- Ca3VAs3 (Pnma): r2SCAN+rVV10 volume 24.2 Å³ per atom
- α-ScO(OH) (Pnma): r2SCAN+rVV10 volume 9.8 Å³ per atom
- CdGeO₃ perovskite: r²SCAN volume 10.3 Å³ per atom [measured: CdGeO3 (C2/c): volume 12.98 Å³/atom (diffraction)]
- AsCo₁₆Si₁₅ (R3, #146): r²SCAN volume 10.6 Å³ per atom
- AsS₃Y₃ (Pm3̄m, #221): r2SCAN+rVV10 volume 24.8 Å³ per atom
- sillenite-type Bi₁₂GaO₂₀: r²SCAN volume 15.7 Å³ per atom
- LiCa2Mg2AlN4 (P-1): r²SCAN volume 12.4 Å³ per atom
- Br₇Cl₂₄I₁₂NaSb₄ (P1, #1): rev-vdW-DF2 volume 33.1 Å³ per atom
- Mg₅SSe₃Te (R3m, #160): HSE06+D3 volume 19.8 Å³ per atom
- AcAl₃ (P6₃/mmc, #194): r²SCAN volume 24.4 Å³ per atom
- BBi₃Ge₅HLaO₁₇ (P1, #1): r2SCANh volume 14.2 Å³ per atom
- MgZr4Al3C5Bi2 (P-6m2): r²SCAN volume 16.4 Å³ per atom
- NiPt₂V (I4/mmm, #139): r²SCAN volume 13.5 Å³ per atom
- Br₃₆HgRb₁₂U₅ (P1̄, #2): r2SCAN+U volume 38.1 Å³ per atom
- As₄Au₃₁GeNiP₂₈Tl₁₅ (Pm, #6): r²SCAN volume 21.5 Å³ per atom
- C₅Hf₃Sc₃ (C2/m, #12): r²SCAN volume 14.1 Å³ per atom
- CCl₂Nb₂ (P3̄m1, #164): r2SCAN+rVV10 volume 17.0 Å³ per atom
- SiTeS (P21/c): r2SCAN+rVV10 volume 29.1 Å³ per atom
- monoclinic O₆WY₂: r²SCAN volume 12.4 Å³ per atom [measured: O6WY2 (P212121): volume 13.01 Å³/atom (diffraction)]
- B₂BaO₄ (I422, #97): r²SCAN volume 16.2 Å³ per atom [measured: B2BaO4 (R3c): volume 13.73 Å³/atom (293 K, diffraction)]
- Ba₃Ge₁₃Sr₄ (P2₁/m, #11): r²SCAN volume 27.0 Å³ per atom
- BaHfSe2 (P63/mmc): r2SCAN+rVV10 volume 25.2 Å³ per atom
- Sc3V6C8 (R-3c): r²SCAN volume 10.9 Å³ per atom
- C14 Laves phase MgZn₂: r²SCAN volume 16.0 Å³ per atom [measured: volume 16.23 Å³/atom (diffraction)]
- CuAlCOCl4 (P-1): r2SCAN+rVV10 volume 22.6 Å³ per atom [measured: volume 24.41 Å³/atom (298 K, diffraction)]
- Co₁₆O₃₂RhSr₇ (Pm, #6): r2SCAN+U volume 11.0 Å³ per atom
- BaGeO3 (Cmcm): r²SCAN volume 18.3 Å³ per atom
- In₁₇CmAs₆Se₃₆ (P1, #1): r2SCAN+rVV10 volume 27.5 Å³ per atom
- Nb₂O₅₃Ti₂₄ (C2, #5): r2SCAN+U volume 11.4 Å³ per atom
- Zn8(NH2)3(OH)2F11 (P1): HSE06 volume 11.5 Å³ per atom
- N₄NaTaW₂ (P6₃/mmc, #194): r2SCAN+rVV10 volume 10.5 Å³ per atom
- Nb₃O₂₀Ru₇ (Pmmn, #59): r²SCAN volume 10.9 Å³ per atom